Within MACE-MPA-0 (machine-learned potential), SnZnSe2 (R-3m) is found to have a c44 of 25.13 GPa, a Voigt-Reuss-Hill Poisson ratio ν_VRH of 0.364, a polycrystalline P-wave velocity of 3.636 km s⁻¹, a transverse sound velocity vt of the polycrystalline aggregate of 1.683 km s⁻¹ and a θD from elastic constants of 197.4 K.

Within PBE+D4, wurtzite indium monoantimonide (optimized starting from the Cmc2_1 phase) (remark: doubtful) is found to have a c44 of 15.09 GPa, a Voigt-Reuss-Hill Poisson ratio ν_VRH of 0.312, a hardness (Vickers, empirical estimate) of 2.723 GPa, a polycrystalline P-wave velocity of 3.429 km s⁻¹, a transverse sound velocity vt of the polycrystalline aggregate of 1.792 km s⁻¹ and a θD from elastic constants of 182.5 K. Experimentally, InSb (F-43m) has a Poisson's ratio of 0.298 (isotropic average of measured elastic constants), a Knoop hardness of 2.2 GPa, a longitudinal speed of sound of 3.59 km/s (293 K), a transverse speed of sound of 1.91 km/s (293 K) and a Debye temperature of 203 K.

Ta4GeAlC2 (P-6m2) was studied in SevenNet-l3i5 (machine-learned potential), where its c44 equals 85.28 GPa.

Within SevenNet-0 (machine-learned potential), Sn2PbSi5 (P-42m) (at the lattice parameters of Sn2GeSi5) is found to have a c44 of 14.83 GPa, a Voigt-Reuss-Hill Poisson ratio ν_VRH of 0.437, a polycrystalline P-wave velocity of 4.413 km s⁻¹, a transverse sound velocity vt of the polycrystalline aggregate of 1.472 km s⁻¹ and a θD from elastic constants of 173.3 K.

Within PET-MAD-S 1.6 (machine-learned potential), Ga2PAs (P-4m2) is found to have a c44 of 57.82 GPa, a Voigt-Reuss-Hill Poisson ratio ν_VRH of 0.235, a hardness (Vickers, empirical estimate) of 6.787 GPa, a polycrystalline P-wave velocity of 5.234 km s⁻¹, a transverse sound velocity vt of the polycrystalline aggregate of 3.079 km s⁻¹ and a θD from elastic constants of 365.5 K.

Within SevenNet-0 (machine-learned potential), LaNdCrO4 (I4mm) is found to have a c44 of 38.65 GPa, a Voigt-Reuss-Hill Poisson ratio ν_VRH of 0.306, a polycrystalline P-wave velocity of 5.819 km s⁻¹, a transverse sound velocity vt of the polycrystalline aggregate of 3.079 km s⁻¹ and a θD from elastic constants of 418.1 K.

Within PET-OMat-S (machine-learned potential), Ru4Pb3Si (R3) is found to have a c44 of 20.05 GPa, a Voigt-Reuss-Hill Poisson ratio ν_VRH of 0.376, a polycrystalline P-wave velocity of 3.563 km s⁻¹, a transverse sound velocity vt of the polycrystalline aggregate of 1.590 km s⁻¹ and a θD from elastic constants of 203.6 K.

Within DFT (PBEsol), WRu3 (Pm-3m) (at the lattice parameters of NbRu3) is found to have a c44 of 228.6 GPa, a Voigt-Reuss-Hill Poisson ratio ν_VRH of 0.260, a polycrystalline P-wave velocity of 6.156 km s⁻¹, a transverse sound velocity vt of the polycrystalline aggregate of 3.508 km s⁻¹ and a θD from elastic constants of 478.6 K.

Within SevenNet-l3i5 (machine-learned potential), Nb2Al3C4 (P63/mmc) is found to have a c44 of 96.61 GPa, a Voigt-Reuss-Hill Poisson ratio ν_VRH of 0.312, a polycrystalline P-wave velocity of 8.115 km s⁻¹, a transverse sound velocity vt of the polycrystalline aggregate of 4.244 km s⁻¹ and a θD from elastic constants of 628.0 K.

Within CHGNet 0.3.0 (machine-learned potential), wurtzite indium monophosphide (P63mc) is found to have a c44 of 13.30 GPa, a Voigt-Reuss-Hill Poisson ratio ν_VRH of 0.367, a hardness (Vickers, empirical estimate) of 1.752 GPa, a polycrystalline P-wave velocity of 3.474 km s⁻¹, a transverse sound velocity vt of the polycrystalline aggregate of 1.591 km s⁻¹ and a θD from elastic constants of 179.3 K. In experiments on InP (F-43m), the Poisson's ratio is 0.292 (isotropic average of measured elastic constants), the longitudinal speed of sound is 5.16 km/s and the Debye temperature is 420 K. In experiments on InP (sphalerite, F-43m), the Knoop hardness is 535 kgf/mm² (H15 load). In experiments on InP (zincblende, F-43m), the transverse speed of sound is 3.1 km/s (300 K).

Co2NiCu (I4/mmm) was studied in MACE-MPA-0 (machine-learned potential), where its c44 equals 127.6 GPa, its Voigt-Reuss-Hill Poisson ratio ν_VRH equals 0.289, its polycrystalline P-wave velocity equals 5.946 km s⁻¹, its transverse sound velocity vt of the polycrystalline aggregate equals 3.240 km s⁻¹ and its θD from elastic constants equals 481.2 K.

CoAl4 (R-3m) was studied in SevenNet-0 (machine-learned potential), where its c44 equals 15.13 GPa, its Voigt-Reuss-Hill Poisson ratio ν_VRH equals 0.397, its polycrystalline P-wave velocity equals 5.911 km s⁻¹, its transverse sound velocity vt of the polycrystalline aggregate equals 2.446 km s⁻¹ and its θD from elastic constants equals 334.4 K.

Ti2MoCo (P4/mmm) was studied in MACE-MPA-0 (machine-learned potential), where its c44 equals 34.15 GPa, its Voigt-Reuss-Hill Poisson ratio ν_VRH equals 0.383, its polycrystalline P-wave velocity equals 5.465 km s⁻¹, its transverse sound velocity vt of the polycrystalline aggregate equals 2.383 km s⁻¹ and its θD from elastic constants equals 328.8 K.

Within DFT (PBEsol), Fe (elemental iron) (Fm-3m) (remark: doubtful) is found to have a c44 of 270.1 GPa, a Voigt-Reuss-Hill Poisson ratio ν_VRH of 0.249, a polycrystalline P-wave velocity of 7.862 km s⁻¹, a transverse sound velocity vt of the polycrystalline aggregate of 4.542 km s⁻¹ and a θD from elastic constants of 696.9 K. Experiment gives Fe (phase not stated) a longitudinal speed of sound of 5950 m/s (polycrystal, 293 K, isotropic, unbounded solid), a transverse speed of sound of 3240 m/s (Armco iron (commercially pure)) and a Debye temperature of 470 K (mostly from low-temperature calorimetry). Experiment gives Fe (α, bcc, Im-3m) a Poisson's ratio of 0.28.

Within PET-OMAD-S (machine-learned potential), Lu4PtAuAg2 (R-3m) is found to have a c44 of 31.33 GPa.

Cr (Im-3m) was studied in r2SCAN meta-GGA, where its c44 equals 99.32 GPa, its Voigt-Reuss-Hill Poisson ratio ν_VRH equals 0.298, its polycrystalline P-wave velocity equals 7.745 km s⁻¹, its transverse sound velocity vt of the polycrystalline aggregate equals 4.153 km s⁻¹ and its θD from elastic constants equals 616.9 K. Experimentally, Cr (Im-3m) has a C44 of 100.7 GPa (bcc, 300 K), a Poisson's ratio of 0.21 (293 K), a longitudinal speed of sound of 6608 m/s (293 K), a transverse speed of sound of 4.005 km/s (polycrystal, 293 K) and a Debye temperature of 630 K (compiled low-temperature limit).

Within PET-OMat-S (machine-learned potential), ordered W0.5Mo0.5Al5 (P312) is found to have a c44 of 110.8 GPa.

HfVTaN3 (P3m1) was studied in PET-OMat-S (machine-learned potential), where its c44 equals 167.4 GPa, its Voigt-Reuss-Hill Poisson ratio ν_VRH equals 0.315, its polycrystalline P-wave velocity equals 5.810 km s⁻¹, its transverse sound velocity vt of the polycrystalline aggregate equals 3.022 km s⁻¹ and its θD from elastic constants equals 460.1 K.

Within MACE-MPA-0 (machine-learned potential), ordered CaHf0.5Zr0.5O3 (P4/mmm) is found to have a c44 of 61.48 GPa, a Voigt-Reuss-Hill Poisson ratio ν_VRH of 0.284, a polycrystalline P-wave velocity of 7.271 km s⁻¹, a transverse sound velocity vt of the polycrystalline aggregate of 3.991 km s⁻¹ and a θD from elastic constants of 548.2 K.

hexagonal Na3Sb (P63/mmc) (on the lattice of Na3Bi) was studied in PET-OMat-S (machine-learned potential), where its c44 equals 6.20 GPa, its Voigt-Reuss-Hill Poisson ratio ν_VRH equals 0.240, its polycrystalline P-wave velocity equals 3.205 km s⁻¹, its transverse sound velocity vt of the polycrystalline aggregate equals 1.874 km s⁻¹ and its θD from elastic constants equals 195.1 K.

Within PET-OMat-S (machine-learned potential), Mg2ZrHfS6 (R3) is found to have a c44 of 29.04 GPa, a Voigt-Reuss-Hill Poisson ratio ν_VRH of 0.318, a polycrystalline P-wave velocity of 5.300 km s⁻¹, a transverse sound velocity vt of the polycrystalline aggregate of 2.736 km s⁻¹ and a θD from elastic constants of 329.6 K.

Within optB88-vdW, Cu (Fm-3m) is found to have a c44 of 72.62 GPa. When Cu (Fm-3m) is measured, the C44 is 75.4 GPa (cubic, single crystal, 298 K).

Within DFT-LDA, fcc lanthanum metal (Fm-3m) is found to have a c44 of 24.47 GPa, a Voigt-Reuss-Hill Poisson ratio ν_VRH of 0.233, a polycrystalline P-wave velocity of 2.755 km s⁻¹, a transverse sound velocity vt of the polycrystalline aggregate of 1.626 km s⁻¹ and a θD from elastic constants of 168.7 K. When it is measured, the C44 is 18 GPa (fcc, single crystal, 298 K, metastable fcc phase), the Poisson's ratio is 0.28 (fcc, polycrystal, derived from measured elastic moduli) and the Debye temperature is 142 K (β, calorimetric, low-temperature limit). When La (P63/mmc) is measured, the transverse speed of sound is 1.486 km/s (293 K). When La (hexagonal, P63/mmc) is measured, the longitudinal speed of sound is 2770 m/s (293 K).

WReO6 (P4/mmm) was studied in PET-MAD-S 1.6 (machine-learned potential), where its c44 equals 67.81 GPa, its Voigt-Reuss-Hill Poisson ratio ν_VRH equals 0.277, its polycrystalline P-wave velocity equals 7.515 km s⁻¹, its transverse sound velocity vt of the polycrystalline aggregate equals 4.177 km s⁻¹ and its θD from elastic constants equals 583.0 K.

ZrO2 (zirconium(IV) oxide) (P42/nmc) was studied in PET-OMat-S+D3(BJ) (machine-learned potential), where its c44 equals 33.78 GPa and its Voigt-Reuss-Hill Poisson ratio ν_VRH equals 0.318. Experimentally, it has a Poisson's ratio of 0.31 (tetragonal, TZP ceramic).

Ti4Cu5Ni (P4/mmm) was studied in EAM (force field), where its c44 equals 80.89 GPa and its Voigt-Reuss-Hill Poisson ratio ν_VRH equals 0.367.

Mo (molybdenum) (Im-3m) was studied in LAK, where its c44 equals 93.02 GPa, its Voigt-Reuss-Hill Poisson ratio ν_VRH equals 0.297, its polycrystalline P-wave velocity equals 6.349 km s⁻¹, its transverse sound velocity vt of the polycrystalline aggregate equals 3.409 km s⁻¹ and its θD from elastic constants equals 446.8 K. Experiment gives it a C44 of 110 GPa (single crystal, 293 K, ultrasonic), a Poisson's ratio of 0.31 (polycrystal, 295 K), a longitudinal speed of sound of 6475 m/s, or 6.475 km/s (293 K), a transverse speed of sound of 3.49 km/s and a Debye temperature of 460 K (bcc).

Within PET-OMat-S (machine-learned potential), KMgSb (P4/nmm) (at the lattice parameters of KMgBi) is found to have a c44 of 11.51 GPa, a Voigt-Reuss-Hill Poisson ratio ν_VRH of 0.190, a polycrystalline P-wave velocity of 3.294 km s⁻¹, a transverse sound velocity vt of the polycrystalline aggregate of 2.039 km s⁻¹ and a θD from elastic constants of 205.1 K.

half-Heusler TiNiGe (F-43m) was studied in DFT (PBEsol), where its c44 equals 99.96 GPa.

Fe5Co6Pt2Cu (P4mm) was studied in PET-OMat-S (machine-learned potential), where its c44 equals 119.6 GPa.

Hg3SSeTe (P3m1) was studied in DFT (PBE) (remark: doubtful), where its c44 equals 11.66 GPa, its Voigt-Reuss-Hill Poisson ratio ν_VRH equals 0.368, its polycrystalline P-wave velocity equals 2.750 km s⁻¹, its transverse sound velocity vt of the polycrystalline aggregate equals 1.256 km s⁻¹ and its θD from elastic constants equals 133.5 K.

Ba2SrSn3O9 (P-3m1) was studied in MACE-MPA-0 (machine-learned potential), where its c44 equals 84.08 GPa, its Voigt-Reuss-Hill Poisson ratio ν_VRH equals 0.244, its polycrystalline P-wave velocity equals 6.083 km s⁻¹, its transverse sound velocity vt of the polycrystalline aggregate equals 3.540 km s⁻¹ and its θD from elastic constants equals 480.7 K.